DFT results

Crystal	Symmetry	System	Method	Remark	Result	measured
C2Cl4N3As	Cmcm	-	TASK	doubtful	harmonic average of the effective mass of holes over crystal directions 2.445 m0	-
VO	P63mc	-	GGA-PBEsol	-	atomic volume 9.9 Å^3/atom	VO (Fm-3m): volume 8.74 Å³/atom (diffraction)
Ti3WRu3Co	P4mm	-	CHGNet 0.3.0 (machine-learned potential)	-	VRH shear modulus G 22.48 GPa; modulus of elasticity (Hill average) 65.05 GPa; c11 230.5 GPa; c12 197.8 GPa; c13 185.4 GPa; c33 232.0 GPa	-
CaRh3Ge2	P6/mmm	-	GGA-PBEsol	-	E_f -0.73 eV per atom	-
CoCuAl	#156	-	HSE	-	calculated band gap 0.00 eV	-
L21 TiCo2Ga	-	-	r²SCAN	-	a 5.795 Å; ρ_calc 8.038 g/cm3; average distance from each atom to its closest neighbor 2.509 Å	a = 5.85 Å (Heusler)
NiAgSn8	#21	-	GGA-PBEsol	-	near-Fermi-level density of states (DOS, window half-width ≈ 0.2 eV) 0.409 states/eV per atom	-
Cr4Al11	#2	+2.4% uniaxial strain parallel to [100]	GGA-PBEsol	-	magnetic moment 0.29 Bohr magnetons per atom	-
LaSm3N4	Pm-3m	-	GGA-PBEsol	-	a 5.050 Å; ρ_calc 8.329 g/cm3; average distance from each atom to its closest neighbor 2.525 Å; shortest Sm–neighbor distance in the first coordination shell 2.525 Å; longest Sm–X distance (X = first-shell neighbor) 2.525 Å	-
BaAu2Si	#160	-	MACE-MPA-0 (machine-learned potential)	-	softest optical mode frequency at q = 0 (negative if unstable) 63.48 cm^-1	-
EuTaO4	C2/c	-	HSE	-	magnetic moment 1.00 Bohr magnetons per atom	-
C7H6N4O	P-1	-	HSE06+D3(BJ)	doubtful	average electron effective mass 4.34 m0	-
MgCdHg2Se4	#38	-	MACE-MPA-0 (machine-learned potential)	-	atomic volume 29.9 Å^3/atom	-
PtPdGe2	Pmn21	-0.75% biaxial strain in the (001) plane	LAK	-	near-Fermi-level density of states (DOS, window half-width ≈ 0.2 eV) 0.246 states/eV per atom	-
Hg2PoTe	#123	+1% uniaxial strain parallel to [110]	r²SCAN	-	atomic volume 29.5 Å^3/atom	-
W2Co3Cu	R-3m	-	GGA-PBEsol	-	bulk modulus B 294 GPa	-
palladium	#225	-	MACE-MPA-0 (machine-learned potential)	-	VRH shear modulus G 46.28 GPa; modulus of elasticity (Hill average) 125.1 GPa; c11 170.7 GPa; c12 125.5 GPa; c44 74.47 GPa; Poisson's ratio (Voigt–Reuss–Hill average) 0.352	shear modulus 43 GPa (polycrystal, 298 K, coarse-grained, ultrasonic), Young's modulus 121 GPa (fcc, 293 K, dynamic), C11 234.1 GPa (fcc, 0 K), C12 176.1 GPa (fcc), C44 71.37 GPa (single crystal, 293 K, ultrasonic), Poisson's ratio 0.39 (polycrystal, 295 K)
Sr2Ni3Sb4	#115	-	PET-OMat-S (machine-learned potential)	-	E_f -0.53 eV per atom	-
Ga2S2Te	#109	-1% biaxial strain parallel to (110)	r²SCAN	-	atomic volume 25.6 Å^3/atom	-
Mn2Al3Ga3	#21	-	GGA-PBEsol	-	atomic volume 13.7 Å^3/atom	-
CoNiCu2	#187	-	HSE	-	near-Fermi-level density of states (DOS, window half-width ≈ 0.2 eV) 0.263 states/eV per atom; spin polarisation of the electronic states near the Fermi level -11.19 %; maximum atom-resolved spin moment 2.129 μB	-
InB3P3As	#8	-	PET-OMat-S (machine-learned potential)	-	E_f 0.10 eV per atom	-
TlYbO2	#166	-	r²SCAN	doubtful	harmonic average of the effective mass of holes over crystal directions 0.600 m0	-
PbTiGeO5	#15	-	TASK	-	median photon energy of the optical transitions 7.697 eV	-
Sn2SeSO10	#5	at 3 GPa	HSE	-	longest O–X distance (X = first-shell neighbor) 1.915 Å; (V − V0)/V0 -4.510 %	-
KAg3CdC6N6	#149	+1.5% biaxial strain parallel to (0001)	PBE0	-	calculated lowest direct bandgap 4.386 eV	-
La2Cr3Si	#194	-	rev-vdW-DF2	-	calculated band gap 0.00 eV	-
CaRh3Ga2	#191	-	GGA-PBEsol	-	atomic volume 16.9 Å^3/atom	-
ZrV2Te4	#12	-	PET-OMat-S (machine-learned potential)	not the ground state; without LO-TO splitting	maximum zone-center phonon frequency (no LO-TO splitting) 205 cm^-1	-
CoPt2Ni3Si6	#99	+0.5% uniaxial strain parallel to [110]	MACE-MPA-0 (machine-learned potential)	-	atomic volume 12.7 Å^3/atom	-
SnPt2SSe5	#156	-	TM	-	near-Fermi-level density of states (DOS, window half-width ≈ 0.2 eV) 0.102 states/eV per atom	-
Mo4Co2CuNi	Pmm2	-	HSE	-	calculated band gap 0.00 eV	-